Formula, Space group, System, measured, Theory, Result
CaLaCuMnO6, No. 7, -, -, r2SCAN+rVV10, theoretical VBM–CBM gap 0.82 eV
Li3CoFeS4, Cm, -, -, DFT-r2SCAN, crystallographic density Dx 2.67 g cm⁻³; formation energy ΔEcp relative to the most competing phases 86 meV atom⁻¹; cohesive energy Ec 3.84 eV per atom
PbSnSe3, No. 11, -, -, r2SCAN+rVV10, V/N 29.3 Å^3/atom
Cs4AuInSn3, No. 9, -, -, DFT-r2SCAN, V/N 43.6 Å^3/atom
SrAgSb, No. 194, -, -, r2SCAN+rVV10, formation energy from the elements -0.87 eV per atom
Ba13Se9S3, R3, -, -, r2SCANh, net spin moment 0.00 μ_B/atom
Mn3Zn, No. 123, -, -, DFT-r2SCAN, V/N 14.5 Å^3/atom
Fe6CoRh2, I4/mmm, (109) surface, -, DFT-r2SCAN, WF 4.75 eV
YCr2ZrO6, P21, (101) surface, -, DFT-r2SCAN, γ_surf 1.09 J m⁻²
NiScRhO5, No. 14, -, -, r2SCAN+U, crystallographic density Dx 5.41 g cm⁻³; total density of states (TDOS) at EF 0.293 per eV per atom
SiP2O7, No. 15, -, SiP2O7 (P21/c): volume 10.88 Å³/atom (diffraction), DFT-r2SCAN, V/N 9.7 Å^3/atom
FeNi3GaGe3, No. 6, -, -, DFT-PBEsol, formation energy from the elements -0.29 eV per atom
TlAlTe2, No. 122, -, -, DFT-r2SCAN, V/N 35.0 Å^3/atom
MnFe2B, No. 62, (121) slab, -, DFT-PBEsol, WF 4.82 eV
MnNb3S6, No. 156, -, -, r2SCAN+rVV10, formation energy from the elements -1.20 eV per atom
KTiCd5, No. 2, -, -, DFT-r2SCAN, crystallographic density Dx 6.58 g cm⁻³; formation energy ΔEcp relative to the most competing phases 61 meV atom⁻¹; cohesive energy Ec 1.61 eV per atom; total density of states (TDOS) at EF 0.45 per eV per atom
Mn2Ti3N5, No. 123, -, -, r2SCAN+U, maximum atomic magnetic moment μ_max 3.73 μ_B; magnetization 0.24 T; absolute DOS spin polarization at EF 5 %; energy of the lowest non-ferromagnetic order relative to the ferromagnetic state -12 meV per magnetic atom
YInN2, Cmcm, -, -, DFT-r2SCAN, V/N 14.7 Å^3/atom
Zr4Mn6InGa, P-3m1, -, -, DFT-r2SCAN, V/N 17.8 Å^3/atom
FePdSbO5, No. 2, -, -, r2SCAN+U+rVV10, crystallographic density Dx 6.66 g cm⁻³; formation energy ΔEcp relative to the most competing phases 40 meV atom⁻¹; total density of states (TDOS) at EF 0.06 per eV per atom
Sr2AuGaS4, Pmm2, no spin, -, DFT-r2SCAN, theoretical VBM–CBM gap 2.19 eV
BeSe, P63/mmc, -, BeSe (F-43m): band gap 4.2 eV, DFT-HSE06, theoretical VBM–CBM gap 1.07 eV
Li2Y2FeS5, No. 11, -, -, DFT-r2SCAN, maximum atomic magnetic moment μ_max 2.95 μ_B; magnetization 0.00 T
Ca3Ti3Cu4, No. 38, -, -, DFT-r2SCAN, maximum atomic magnetic moment μ_max 0.07 μ_B; magnetization 0.00 T; absolute DOS spin polarization at EF 0.00 %; energy of the lowest non-ferromagnetic order relative to the ferromagnetic state 6 meV per magnetic atom